VInCsCl6 (space group No. 149)
functional: r2SCAN
remark: not the ground state
volume: 32.3 Å³/atom

SnPb4Te5 (space group No. 139), (1 0 0) surface, 6.8-Å-thick slab
functional: PET-OMat-S (machine-learned potential)
surface energy: 0.40 J/m2

NiCoZr3Si3 (space group No. 38), Au_Ni center, 1 out of 6
functional: HSE06
substitution energy: 1.05 eV

Ti6GeSi2 (space group P31m)
functional: r2SCAN
density of states within about 0.4 eV of the Fermi level: 0.635 states/eV per atom

InZnAsSe (space group No. 160), (11-20) surface, 4.2-Å-thick slab
functional: HSE06
mean distance to the nearest neighbour: 2.453 Å
distance between the film's outermost nuclei: 2.890 Å
shortest distance between two atoms: 2.411 Å

ordered PbSnSe0.5Te1.5 (space group No. 1), Sb_Se center, 1 out of 4
functional: HSE06
computed widest gap near the Fermi level: 0.333 eV
computed gap between filled and empty levels: 0.000 eV

NiIr3 (space group No. 123), Ni_Ir^{0} center (next to 12 Ir), Ir-rich case, periodic cell with 32 atoms
functional: PET-OMat-S (machine-learned potential)
formation energy: 0.05 eV

ZrMoS4 (space group P-3m1), N substituting for S (site 4 of 4), 1 in 32
functional: r2SCAN+rVV10
density of states within about 0.4 eV of the Fermi level: 0.213 states/eV per atom

K2RhF6 (potassium hexafluororhodate(IV)) (space group No. 164)
functional: r2SCAN
density: 3.778 g/cm³
mean distance to the nearest neighbour: 2.116 Å
lattice constant a: 5.712 Å
lattice constant c: 4.591 Å
mean distance from K to its 12 nearest neighbours: 2.860 Å
measured: a = 5.74, c = 4.65 Å

TiO2-II (space group Pbcn), (110) surface, 7.0 Å film
functional: HISS
electron affinity: 3.95 eV
measured: TiO2 (phase not stated): electron affinity = 4.8 eV (single crystal, (110) face, derived from measured work function minus bulk Fermi level depth, UPS and conductivity)

TiNb2Se6 (space group No. 12), atomically thin sheet, 2-layer
functional: LDA
density of states within about 0.2 eV of the Fermi level: 0.603 states/eV per atom

MnHfF6 (space group Fm-3m), neutral Hf-on-Mn antisite, 32-atom cell
functional: TASK
net spin moment of the cell: 17 μB
largest spin moment on one atom: 4.718 μB